First-principles data

| Compound | Space group | Case | Method | Remark | Result | experiment |
|---|---|---|---|---|---|---|
| intermetallic Cs2KBi | P63/mmc, No. 194 | - | r2SCAN+rVV10 | - | volume 51.6 Å³/atom | - |
| potassium iron selenide KFeSe2 | C2/c, No. 15 | - | r2SCAN+rVV10 | - | density 3.88 g/cm³; cohesive energy 3.72 eV/atom | - |
| antifluorite dipotassium hexabromoosmate | - | - | DFT (PBE) | - | volume 32.5 Å³/atom | volume 30.35 Å³/atom (diffraction) |
| Rb2Ag2SiS4 | Fddd, No. 70 | - | hybrid DFT (HSE06) | - | theoretical band gap 3.51 eV | - |
| Mg3Ti2O7 | P-1 | - | DFT (r2SCAN) | - | volume 11.2 Å³/atom | - |
| lithium orthomolybdate | P-1, No. 2 | - | DFT (PBEsol) | - | volume 13.4 Å³/atom | Li2MoO4 (R-3): volume 13.49 Å³/atom (150 K, diffraction) |
| potassium silver fluoride K3Ag3F13 | P-1, No. 2 | - | DFT (r2SCAN) | the magnetic order is undecided | largest atomic moment 0.39 μB; magnetisation 0.04 T; lead of parallel spins over the best other order 0.0 meV per magnetic atom | - |
| (HNO3)2(Cl2) | P21/c, No. 14 | - | r2SCAN+D4 | - | density 1.93 g/cm³; energy above competing phases 31 meV/atom | - |
| YFe(BO3)2 | R-3, No. 148 | - | DFT (PBE) | - | density 4.10 g/cm³; cohesive energy 6.46 eV/atom | - |
| intermetallic Ta2VPt | Ama2, No. 40 | - | DFT (PBEsol) | the magnetic order is undecided | magnetic moment 0.07 μB/atom | - |
| radium aluminum oxide Ra3Al2O6 | P-1, No. 2 | - | DFT (r2SCAN) | - | formation energy -3.01 eV/atom | - |
| Nb2Ir2GaGe | P-4m2 | - | DFT (PBE) | - | formation energy -0.50 eV/atom | - |
| sodium phosphanide | I-4, No. 82 | - | DFT (r2SCAN) | - | bulk modulus 8 GPa | - |
| NaYI2F2 | Pmma | - | HSE06+D3 | - | theoretical band gap 3.63 eV | - |
| Th2GeO6 | Ccce, No. 68 | - | the Bethe-Salpeter equation (on r2SCAN's bands) | - | binding energy of the lowest singlet exciton by the Bethe-Salpeter equation 0.674 eV; height of the first bright exciton above the lowest singlet 85 meV; separation of the lowest singlet from the first that isn't dark 75 meV; total oscillator strength of the first bright exciton 0.11 per nm³; best-polarised oscillator strength of the first bright exciton 0.3 per nm³; height of the lowest singlet exciton above the lowest triplet 93.2 meV | - |
| bismuth tungsten oxide | Aea2, No. 41 | spin polarisation off | DFT (r2SCAN) | - | formation energy -1.84 eV/atom | Bi2WO6 (Pca21): formation enthalpy -1441 kJ/mol, or -1.659 eV/atom (oxide-melt solution calorimetry) |
| barium cobalt nitride BaCoN | P4/mmm, No. 123 | - | r2SCAN+rVV10 | - | formation energy -0.56 eV/atom | - |
| La3BN4 | Cmc21, No. 36 | - | DFT (r2SCAN) | - | density 6.48 g/cm³; energy above competing phases 6 meV/atom; cohesive energy 6.20 eV/atom | - |
| AlB2-type ThNi2 | - | spin polarisation off | DFT (r2SCAN) | - | formation energy -0.37 eV/atom | - |
| Th2N2Se | P-3m1, No. 164 | - | DFT (r2SCAN) | - | magnetic moment 0.00 μB/atom | - |
| alpha-V3S | - | - | DFT (PBE) | - | volume 12.7 Å³/atom | volume 12.86 Å³/atom (diffraction) |
| B2H5Cl | P21/m, No. 11 | - | r2SCAN+rVV10 | - | lattice energy 34.0 kJ/mol | - |
| SrAl2Si2 | I4/mmm | - | DFT (r2SCAN) | - | volume 21.3 Å³/atom | - |
| RbSrFe4As4 | P4/mmm | - | DFT (r2SCAN) | - | bulk modulus 44 GPa | - |
| cesium magnesium manganese antimonide Cs2MgMn4Sb4 | Amm2, No. 38 | - | DFT (r2SCAN) | - | volume 31.2 Å³/atom | - |
| W3BP2 | P-62m | - | DFT (PBE) | - | volume 13.6 Å³/atom | - |
| lithium iron dioxide | Pnnm, No. 58 | transition: Néel | r2SCAN+U fit to orders, Monte Carlo | - | Néel temperature by the fit to orders 604 K | LiFeO2 (γ (Q_I), tetragonal, ordered, I41/amd): Néel temperature 315 K |
| Li2Ba6Cd2S9 | P3m1 | - | DFT (PBEsol) | - | density 4.28 g/cm³ | - |
| Er7Os2Po2 | Imm2 | - | DFT (r2SCAN) | - | formation energy -0.66 eV/atom | - |
| K3ZnP2H | Cm, No. 8 | start: HSE06 | GW (G₀W₀@HSE06) | - | theoretical band gap 3.00 eV | - |
| copper manganese thorium oxide Cu3Mn4ThO12 | Im-3, No. 204 | - | PBE+U | - | formation energy -1.85 eV/atom | - |
| tantalum iridium silicide TaIrSi | F-43m, No. 216 | compare: structure | DFT (PBE) | - | volume in PBE 17.54 Å³ per atom; formation energy in PBE -0.725 eV per atom | TaIrSi (Pnma): volume 14.64 Å³/atom (diffraction) |